Computed values

Ba₂CuO₃ (Immm), biaxially strained by +2.4% in the (001) plane | r²SCAN | reflectance R at λ = 589 nm 12.47 % | 589 nm refractive index 2.073 | extinction coefficient at 589 nm 0.174 | 193 nm refractive index 2.085 | extinction coefficient at 193 nm 0.639
SrCa₆ (R3̄) | r²SCAN | formation enthalpy 0.02 eV/atom
NbSn₃S₃Se₅ (P3m1), P = 1 GPa | rev-vdW-DF2 | density of electronic states g(E) within roughly 0.4 eV on either side of the Fermi level 0.493 states/eV per atom
CaRuO₄ (I4₁/amd) | HSE | net spin moment 0.00 Bohr magnetons per atom
Pb5Si8C (R3m) | LDA | volume per atom 21.2 Å3/atom
MnFeNi₄Ga₂ (P4/mmm) | MGGAC | density of electronic states g(E) within roughly 0.2 eV on either side of the Fermi level 0.307 states/eV per atom | spin polarisation in the vicinity of the Fermi level 6.64 % | largest atomic spin magnetic moment 3.795 μB
CO₂-III, P = 8 GPa | r²SCAN+D3(BJ) | electron effective mass 1.11 m_0
CoPdNi₂Si₄ (Pm), biaxially strained by -1.5% in the (001) plane | MS-B86bl | density of electronic states g(E) within roughly 0.2 eV on either side of the Fermi level 0.245 states/eV per atom | energy relative to the unstrained structure 5.783 meV atom⁻¹ | mean in-plane normal stress in the tension-positive convention -4.948 GPa
Al₅N₃PBi (R3m) | r²SCAN | density of electronic states g(E) within roughly 0.2 eV on either side of the Fermi level 0.162 states/eV per atom
TaFePt₂ (I4/mmm), 120° spiral spin structure | GGA-PBEsol | density of electronic states g(E) within roughly 0.4 eV on either side of the Fermi level 0.732 states/eV per atom | largest atomic spin magnetic moment 2.194 μB | energy referenced to the calculation started from parallel spins 105.6 meV per Fe atom
CrIrTe (Cmcm) | r²SCAN+D3(BJ) | density of electronic states g(E) within roughly 0.2 eV on either side of the Fermi level 0.353 states/eV per atom
Ag₃P₁₁ (Cm), biaxially strained by -1.5% in the (001) plane | GGA-PBEsol | electron effective mass 0.44 m_0
CaMn₂P₂ (I4/mmm), biaxially strained by +1% in the (001) plane | GGA-PBEsol | density of electronic states g(E) within roughly 0.2 eV on either side of the Fermi level 0.746 states/eV per atom | spin polarisation in the vicinity of the Fermi level -37.92 % | largest atomic spin magnetic moment 0.971 μB | magnetocrystalline anisotropy energy (positive for an easy axis) 0.040 meV atom⁻¹ | magnetocrystalline anisotropy energy per unit volume (positive values favor an easy axis) 0.440 MJ/m³ | orbital moment of the most magnetic element 0.010 μB; vs experiment: unstrained CaMn2P2 (P-3m1): ordered moment = 4.2 μB (single crystal, for Mn, 6 K, single-crystal neutron diffraction)
Au₂AgSn₄ (R3̄m) | r²SCAN | volume per atom 24.0 Å3/atom
MgHg₃SeTe₃ (P3m1) | HSE | formation enthalpy -0.45 eV/atom
W2Pt3 (P3m1), at 12 GPa | GGA-PBEsol | volume per atom 14.7 Å3/atom
Mn₇Pd₉ (I4/mmm), P = 9 GPa | PET-OMat-S (machine-learned potential) (remark: not the ground state) | volume per atom 14.0 Å3/atom
Cd₃Zn₂Te₅ (I4̄m2) | GGA-PBEsol (remark: doubtful) | static dielectric constant ε0 12.1
AgCuAu₂Sn₂ (Immm) | AM05 | density of electronic states g(E) within roughly 0.2 eV on either side of the Fermi level 0.335 states/eV per atom
BaHgSn (P63/mmc) | SCAN (remark: doubtful) | density of electronic states g(E) within roughly 0.2 eV on either side of the Fermi level 0.076 states/eV per atom
Zn₂HgO₃ (C2/m) | TM | density of electronic states g(E) within roughly 0.4 eV on either side of the Fermi level 0.167 states/eV per atom
BaAgCuPb₂ (P4/nmm) | PET-MAD-S 1.6 (machine-learned potential) | isotropic shear modulus μ (Hill approximation) 19.90 GPa | E_VRH 52.63 GPa | elastic stiffness constant C11 76.39 GPa | elastic stiffness constant C12 28.55 GPa | elastic stiffness constant C13 42.54 GPa | elastic stiffness constant C33 64.42 GPa
Mo₂ReSnS₈ (Pmm2), 57% unlike-species pairs, Pmm2 ordering | HSEsol | calculated band gap 0.00 eV
V7Cr6 (R-3m), +3% biaxial strain in the (0001) plane | r²SCAN | energy relative to the unstrained structure 20.55 meV atom⁻¹ | mean in-plane normal stress in the tension-positive convention 8.893 GPa
L12 Fe₃Pt, ε_[110] = +4.5%, uniaxial | r²SCAN+rVV10 | calculated band gap 0.00 eV
MoWSb3 (Cm), at 1 GPa | r²SCAN | volume per atom 21.1 Å3/atom
MgBeGe₂P₄ (I4̄) | PET-OMat-S (machine-learned potential) | bulk modulus K 71 GPa
cubic inverse perovskite Ca₃GeO, biaxially strained by +2% in the (001) plane | r²SCAN | volume per atom 21.7 Å3/atom; vs experiment: unstrained Ca3GeO (Pm-3m): volume = 21.14 Å³/atom (diffraction)
Ta₂SiGe₃ (C2) | AM05 (remark: doubtful: it includes the strain energy of another functional's geometry) | formation enthalpy -0.33 eV/atom
chalcopyrite MgSiAs2 (I-42d) | HSE | onset of the high-absorption region (α ≥ 10/μm) 3.015 eV | reflectance R at λ = 589 nm 27.13 % | 589 nm refractive index 3.174 | extinction coefficient at 589 nm 0.001 | 193 nm refractive index 1.845 | extinction coefficient at 193 nm 2.544
CsHP2MoO9 (P21/c) | GGA-PBEsol | isotropic shear modulus μ (Hill approximation) 10.45 GPa | E_VRH 26.40 GPa | ν (Hill average) 0.263 | longitudinal sound velocity vl (polycrystalline) 3.145 km s⁻¹ | aggregate shear-wave velocity VS 1.783 km s⁻¹
Ti₂InN (P6₃/mmc) | v2-sregTM | density of electronic states g(E) within roughly 0.2 eV on either side of the Fermi level 0.550 states/eV per atom